{"formula": "rock-salt CsF", "xc": "DFT (PBEsol)", "cell volume per atom [Å³ per atom]": 26.4, "experimental value": "volume = 27.11 Å³/atom (diffraction)"}
{"formula": "Cu1 Ni1 Ti1 W1", "sg": "F-43m", "xc": "EAM (force field)", "remark": "doubtful: the cell is unstable against strain in DFT", "Voigt–Reuss–Hill shear modulus [GPa]": 67.32, "VRH Young's modulus [GPa]": 179.4, "elastic modulus C11 [GPa]": 222.0, "elastic modulus C12 [GPa]": 156.2, "elastic modulus C44 [GPa]": 108.3, "Poisson's ratio (Voigt–Reuss–Hill average)": 0.332}
{"formula": "L12 MgAg3", "case": "-2.4% (001) biaxial strain, out-of-plane dimension fixed", "xc": "DFT (PBEsol)", "remark": "doubtful", "strain energy per atom [meV/atom]": 13.17}
{"formula": "VAs", "sg": "P63/mmc", "case": "on the lattice of VP", "xc": "DFT (PBEsol)", "mean distance to the closest neighbouring atom [angstrom]": 2.369, "mean bond length between the As site and its 6 nearest neighbours [angstrom]": 2.369}
{"formula": "C1 N1 Nb1 Zr1", "sg": "I41md", "xc": "DFT (PBEsol)", "elastic modulus C33 [GPa]": 588.1, "elastic modulus C44 [GPa]": 141.5, "Poisson's ratio (Voigt–Reuss–Hill average)": 0.235, "longitudinal acoustic velocity (polycrystalline average) [km s⁻¹]": 8.305, "transverse acoustic velocity vT in polycrystalline form [km s⁻¹]": 4.887, "Debye temperature from elastic constants [K]": 714.9}
{"formula": "B1 RbF", "xc": "DFT (PBEsol)", "Voigt–Reuss–Hill shear modulus [GPa]": 14.67, "VRH Young's modulus [GPa]": 37.78, "elastic modulus C11 [GPa]": 61.57, "elastic modulus C12 [GPa]": 13.66, "elastic modulus C44 [GPa]": 10.45, "experimental value": "shear modulus = 13 GPa (rocksalt), Young's modulus = 33.35 GPa (NaCl structure, polycrystal, 298 K, Voigt-Reuss-Hill average of single-crystal constants, from single-crystal elastic constants), C11 = 57 GPa (rock salt, single crystal), C12 = 14.49 GPa (NaCl type, single crystal, 300 K), C44 = 9.1 GPa (rock salt, single crystal)"}
{"formula": "WNi", "sg": "Pm-3m", "xc": "DFT (PBEsol)", "ρ_calc [g/cm3]": 15.42, "mean distance to the closest neighbouring atom [angstrom]": 2.569, "unit-cell parameter a [angstrom]": 2.967, "mean bond length between the Ni site and its 8 nearest neighbours [angstrom]": 2.569}
{"formula": "ordered Sn0.875Ge0.125", "sg": "P-43m", "xc": "DFT (PBEsol)", "bulk modulus [GPa]": 44}